Simulation summary

Formula; Space group; Functional; Remark; Result; observed
SrMn2Sb2; #164; r2SCAN; -; "largest local moment 4.26 Bohr magnetons; μ_0M_s 0.00 T; E(lowest non-FM order) − E(FM) -220 meV per magnetic atom"; -
Cu9O2(PO4)4(OH)2; #2; r2SCAN; -; "largest local moment 0.68 Bohr magnetons; μ_0M_s 0.00 T; E(lowest non-FM order) − E(FM) -23 meV per magnetic atom"; -
CsCoO2; #5; r²SCAN+U; -; "largest local moment 2.70 Bohr magnetons; μ_0M_s 0.00 T; E(lowest non-FM order) − E(FM) -263 meV per magnetic atom"; CsCoO2 (Cmce): ordered moment = 2.628 μB (for Co, 300 K, neutron powder diffraction)
Gd2Hf4O11; #21; r2SCAN; -; "largest local moment 6.84 Bohr magnetons; μ_0M_s 0.00 T; E(lowest non-FM order) − E(FM) -2 meV per magnetic atom"; -
CdFeF4; #15; r²SCAN+U; the magnetic order is undecided; "largest local moment 3.45 Bohr magnetons; μ_0M_s 0.62 T; E(lowest non-FM order) − E(FM) -0.3 meV per magnetic atom"; -
Na5Sc3Mo2Te10; C2/m; r2SCAN; -; "largest local moment 2.35 Bohr magnetons; μ_0M_s 0.00 T; E(lowest non-FM order) − E(FM) -9 meV per magnetic atom"; -
U3TiSb5; #193; PBE; -; "largest local moment 2.29 Bohr magnetons; μ_0M_s 0.41 T; magnitude of the spin polarization at the Fermi level 90 %; E(lowest non-FM order) − E(FM) 31 meV per magnetic atom"; -
Cd5Mn3I16; #5; r²SCAN+rVV10; -; "largest local moment 4.55 Bohr magnetons; μ_0M_s 0.00 T; E(lowest non-FM order) − E(FM) -2 meV per magnetic atom"; -
Sr2Os2O7; #44; r2SCAN; -; "largest local moment 1.19 Bohr magnetons; μ_0M_s 0.00 T"; -
ReF3; #221; r²SCAN+rVV10; -; "largest local moment 1.03 Bohr magnetons; μ_0M_s 0.36 T; magnitude of the spin polarization at the Fermi level 100 %; E(lowest non-FM order) − E(FM) 27 meV per magnetic atom"; -
ZrCoSi; #129; r2SCAN; the magnetic order is undecided; "largest local moment 0.46 Bohr magnetons; μ_0M_s 0.00 T; magnitude of the spin polarization at the Fermi level 0.0 %; E(lowest non-FM order) − E(FM) -1.1 meV per magnetic atom"; -
Ag3Cr2P2S10; #8; r²SCAN+rVV10; the magnetic order is undecided; "largest local moment 2.61 Bohr magnetons; μ_0M_s 0.00 T; E(lowest non-FM order) − E(FM) 0.0 meV per magnetic atom"; -